Computed values

At the GFN1-xTB (tight binding) level, rhombohedral AsIn2P (R3m) (-2.4% (0001) biaxial strain) shows a V/N of 26.5 Å³/atom. In the lab, Mg0.5Zn0.5O (alloy) shows a band gap of 4.5 eV (film). At the DFT (LDA) level, MgZnO2 (Cm) (+1.5% uniaxial strain along [100], other dimensions held) shows a calculated band gap of 1.77 eV. When Mg2O4Si (Fd-3m) is measured, a = 8.071 Å (ringwoodite) and the density is 3.562 g/cm³ (ringwoodite). At the DFT (PBE) level, cubic Mg2O4Si (Fd-3m) shows a cell parameter a of 8.149 angstrom, a ρ_calc of 3.454 g cm⁻³ and an average nearest-neighbor distance of 1.797 angstrom. According to DFT (PBE), a two-dimensional crystal of Bi2MnS4 has a valence band maximum below the vacuum level of 5.50 eV. According to DFT (LDA), rhombohedral CdO2Zn (R3m) has a lowest optical-branch frequency at the BZ center (negative for an imaginary mode) of 28.54 cm^-1. At the DFT (PBEsol) level, tetragonal Al2BrP (P4/mmm) shows a V/N of 17.7 Å³/atom. According to DFT (PBE), orthorhombic NiPtS2 (Pmmm) (remark: doubtful) has a mean carrier speed at the Fermi energy of 2.459 10⁵ m/s. At the LDA (VWN) level, NbMo2TaS8 (P-6m2) (at 4 GPa) (remark: doubtful) shows a density of states N(E) averaged over approximately E_F ± 0.4 eV of 0.350 states/eV per atom. In the lab, unstrained AlAs (zinc blende, F-43m) shows a highest zone-centre phonon of 363 cm⁻¹ (Raman). According to PET-OMAD-S (machine-learned potential), wurtzite AlAs (P63mc) (at the lattice parameters of GaAs) (remark: without LO-TO splitting) has a highest Γ-point phonon frequency of 357 cm^-1. According to DFT (PBEsol), orthorhombic CoMn2Ni (Pmmm) has a cell parameter a of 2.457 angstrom, a unit cell dimension b of 3.523 angstrom, a lattice parameter c of 4.915 angstrom, a ρ_calc of 8.879 g cm⁻³, an average nearest-neighbor distance of 2.440 angstrom and a shortest bond length from Mn to its first coordination sphere of 2.423 angstrom. According to DFT (PBEsol), SnC (P63mc) has an electron effective mass m* of 0.09 m_e. According to r2SCAN+rVV10, alpha-SnO (P4/nmm) (-2.25% biaxial strain in the (001) plane) has a density of states N(E) averaged over approximately E_F ± 0.2 eV of 0.061 states/eV per atom, an elastic strain energy of 11.39 meV per atom and a half-trace of the in-plane stress tensor (compression negative) of -4.788 GPa. According to PBE+D3(BJ), triclinic GaGe2Si (P1) (P1 configuration, 62% heteroatomic pairs) (remark: doubtful) has a density of states N(E) averaged over approximately E_F ± 0.4 eV of 0.340 states/eV per atom. When VC (Fm-3m) is measured, the formation enthalpy is -101 kJ/mol (298 K). According to DFT (PBEsol), rock-salt VC (Fm-3m) has a formation enthalpy of -0.53 eV per atom. At the DFT (PBEsol) level, TlPO3 (P-421c) (-1% uniaxial strain along [001]) shows an electron effective mass m* of 0.57 m_e. According to DFT (PBEsol), orthorhombic GeO8Sn3 (Cmmm) (+1% axial strain in the [010] direction) has a calculated band gap of 0.80 eV. At the DFT (PBE) level, monoclinic GeO3Zn (C2/c) (+3.6% axial strain in the [001] direction) shows a longest O–neighbour distance in the first coordination sphere of 2.034 angstrom and a mean lateral strain ε_lat of 2.012 %. According to PET-OMat-S (machine-learned potential), MoZrS4 (Cmmm) has a formation enthalpy of -0.86 eV per atom. According to DFT (r2SCAN), orthorhombic Fe2MnNi3 (Pmmm) (+1.5% (100) biaxial strain) (remark: doubtful: it relaxed to a cell whose proportions differ from the given one's by over 8%) has a density of states N(E) averaged over approximately E_F ± 0.2 eV of 0.648 states/eV per atom, a spin polarisation near the Fermi level of -57.48 %, a maximum local spin moment of 3.586 Bohr magnetons, an elastic strain energy of 2.781 meV per atom and a half-trace of the in-plane stress tensor (compression negative) of 3.789 GPa. According to DFT (PBE), a two-dimensional crystal of Bi3SbSe3Te3 has an EA of 4.86 eV. At the DFT (PBEsol) level, a two-dimensional crystal of Ga2SeTe shows a lowest optical-branch frequency at the BZ center (negative for an imaginary mode) of 47.92 cm^-1. According to DFT (PBE), orthorhombic LaNaO6Zr2 (Pmma) (+3.6% (010) biaxial strain) has a calculated minimum vertical band gap of 3.510 eV. As measured, H2Zr (ε) has a formation enthalpy of -39.7 kcal/mol, or -0.574 eV/atom (298 K, HF reaction calorimetry). At the DFT (PBE) level, fluorite-type H2Zr shows a formation enthalpy of -0.58 eV per atom. At the DFT (r2SCAN) level, orthorhombic MoTi (Cmmm) shows a V/N of 15.9 Å³/atom. According to DFT (LDA), tetragonal Ni2SSe (P4mm) (remark: doubtful: it relaxed to a cell whose proportions differ from the given one's by over 8%; without LO-TO splitting) has a highest Γ-point phonon frequency of 365 cm^-1. In experiments on O2Zr (Fm-3m), the band gap is 5.8 eV (cubic fluorite, indirect). According to DFT (PBEsol), cubic O2Zr (Fm-3m) has a calculated band gap of 3.34 eV. In experiments on O2Sn (P42/mnm), the band gap is 3.5 eV (approximate). At the GLLB-SC level, trigonal O2Sn (P3121) shows a calculated minimum vertical band gap of 4.121 eV. According to MACE-MPA-0 (machine-learned potential), Sr2GaSbO6 (P4/mmm) (on the lattice of Ba2GaSbO6) has a second-order elastic constant C44 of 63.97 GPa, a ν_H of 0.215, a longitudinal sound velocity v_l (polycrystalline) of 5.694 km/s, a polycrystalline shear wave velocity of 3.429 km/s and an elastic-constant Debye temperature T_D of 469.7 K. At the DFT (PBEsol) level, cubic I6K2Re (Fm-3m) (remark: not the ground state) shows a maximum local spin moment of 2.016 Bohr magnetons. According to DFT (PBEsol), hcp Fe (P63/mmc) (+1.5% (10-10) biaxial strain) (remark: doubtful) has a density of states N(E) averaged over approximately E_F ± 0.2 eV of 1.301 states/eV per atom and a mean carrier speed at the Fermi energy of 3.525 10⁵ m/s. According to WC, cubic Al3InP4 (P-43m) ((001)-plane biaxial strain: +1%, cell clamped out of plane) has a calculated band gap of 1.58 eV. At the PBE+U level, orthorhombic F7GaMnTl2 (Imma) shows a maximum local spin moment of 4.680 Bohr magnetons.